| compound | symmetry | system | theory | mean atomic volume [Å³ per atom] | measured |
|---|---|---|---|---|---|
| Au3Cu | Pm-3m | +2% biaxial strain in the (111) plane | PBEsol | 16 | unstrained Au3Cu (Pm-3m): volume = 15.76 Å³/atom (diffraction) |
| Co2PdSiO4 | Fmm2 | - | r2SCAN | 12 | - |
| C8H26Al2N4 | P-1 | at 6 GPa | rVV10 | 7 | - |
| Mg2TeSe5 | C2/c | - | MACE-MPA-0 (machine-learned potential) | 26 | - |
| PbSnMgTe3 | C2 | - | PBEsol | 30 | - |
| Mg4NiPtS8 | C2/m | +1.6% uniaxial strain along [100] | PET-OMAD-S (machine-learned potential) | 19 | - |
| SnGe2SiO8 | Cmmm | +0.8% uniaxial strain along [010] | rigid-ion Morse (force field) | 10 | - |
| Mg2CuInS4 | I-42m | - | PBE0 | 22 | - |